| Crystal | Space group | System | Method | Remark | Computed VBM–CBM gap [eV] | measured |
|---|---|---|---|---|---|---|
| IrNi5 | Cmmm | -2.25% biaxial strain in the (010) plane | r²SCAN | - | 0.00 | - |
| vacancy-ordered double perovskite Cs2PbCl6 | - | on the lattice of Cs2GeCl6 | evGW@r2SCAN | - | 4.16 | - |
| wurtzite AlAs | P6_3mc | - | WC | doubtful: the k-points may have missed a band edge, or a crossing of bands | 1.65 | AlAs (F-43m): band gap = 2.2 eV (0 K) |
| In3N2As | I-4m2 | - | HSE | - | 0.00 | - |
| NaInI4 | I-4 | - | GGA-PBEsol | - | 2.67 | - |
| Ca2FeO3 | P-3m1 | - | HSE | - | 3.12 | - |
| Ra2SrCaBr8 | C2/m | +3% uniaxial strain along [010] | HISS | - | 5.58 | - |
| Zn4SSe3 | P3m1 | - | GW (G₀W₀@HSE06) | - | 3.05 | - |
| TlSbTeO6 | P312 | +2% biaxial strain in the (0001) plane, other dimensions held | HSE | - | 2.62 | - |
| RbAlPH | P6_3mc | -3% biaxial strain in the (0001) plane | SCAN | - | 2.28 | - |
| Hg2Zn3STe4 | R3m | on the lattice of Cd2Zn3STe4 | HISS | - | 0.80 | - |
| TlNaCdO2 | C2/m | - | HSE | - | 1.68 | - |
| InAl2PSb2 | Cm | - | HISS+SOC | - | 0.42 | - |
| 2H-MoTe2 | P6_3/mmc | +2% uniaxial strain along [11-20], other dimensions held | RS-DDH | - | 1.02 | unstrained MoTe2 (2H, P63/mmc): band gap = 1.0 eV (indirect, bulk) |
| BaSnF6 | R-3m | on the lattice of BaIrF6 | HSE | - | 7.66 | - |
| CaMgAsH | P4/nmm | - | LDA+SOC | - | 0.44 | - |
| Zn2Mg2SeTe3 | R3m | +2% uniaxial strain along [11-20] | HSE | - | 2.32 | - |
| Al5Bi3Se3 | Pmm2 | - | HSE | - | 0.56 | - |
| Gd2S3-type Y2O3 | Pnma | - | B3LYP+SOC | - | 4.70 | Y2O3 (cubic, Ia-3): band gap = 5.6 eV |
| Cd2SeO | P-4m2 | - | vdW-DF-cx | - | 0.00 | - |
| BaS3 | Aea2 | -2.4% uniaxial strain along [010] | HSE | - | 2.20 | BaS3 (P-421m): band gap = 2.51 eV (nanostructure, diffuse reflectance) |
| 1T-SiTe2 | - | +2% uniaxial strain along [11-20], other dimensions held | HSE06+D3(BJ) | - | 0.00 | - |
| Fr2ZnF5 | P4/mmm | +1% uniaxial strain along [110] | GGA-PBEsol | - | 0.00 | - |
| BiSc2AlN4 | Pmmm | - | r²SCAN | - | 0.00 | - |